First-principles data

orthorhombic perovskite sodium tantalate (Pnma) by DFT (PBE) => computed bandgap 2.7 eV; vs measured: band gap = 4.0 eV (perovskite, powder, solid-state synthesis at 850 °C)
Mn3FePt5Ga (P4/nmm) by r2SCAN meta-GGA => computed bandgap 0.0 eV
La2SnTe4 (I-42d) by r2SCAN+rVV10 => computed bandgap 1.3 eV
NbVF6 (R-3) by r2SCAN+rVV10 => computed bandgap 0.3 eV
Li(NH3)Cl (P21) by optB86b-vdW => computed bandgap 5.0 eV
CaMg2GaN3 (P63mc) by r2SCAN meta-GGA => computed bandgap 1.4 eV
SrPd2AuSb (P4/nmm) by r2SCAN meta-GGA => computed bandgap 0.0 eV
trirutile cobalt antimonate by DFT (PBE) => computed bandgap 0.0 eV; vs measured: optical gap = 1.82 eV (powder, UV-visible spectroscopy)
Ba2MgUO6 (Fm-3m) by HSE06 hybrid DFT => computed bandgap 4.0 eV
K2MgSbI (Pmmn) by HSE06 hybrid DFT => computed bandgap 1.6 eV
Na4ZnO3 (P-1), start: r²SCAN by GW (G0W0@r2SCAN) => computed bandgap 3.8 eV
La2Os2I (P-3m1) by r2SCAN+rVV10 => computed bandgap 0.0 eV; vs measured: La2Os2I (P63/mmc): band gap = 0 eV (a metal, no gap)
PbHfO3 (R3c) by HSE06 hybrid DFT => computed bandgap 4.0 eV; vs measured: PbHfO3 (perovskite, Pbam): band gap = 3.4 eV (optical measurement)
TlAgS (C2/m) by HSE06 hybrid DFT => computed bandgap 1.1 eV
cubic BAs (F-43m) by HSE06 hybrid DFT => computed bandgap 1.8 eV; vs measured: band gap = 1.82 eV (cubic (zinc blende), single crystal, 300 K, UV-visible absorption)
BeGeF4 (R3) by HSE06+D3 => computed bandgap 6.5 eV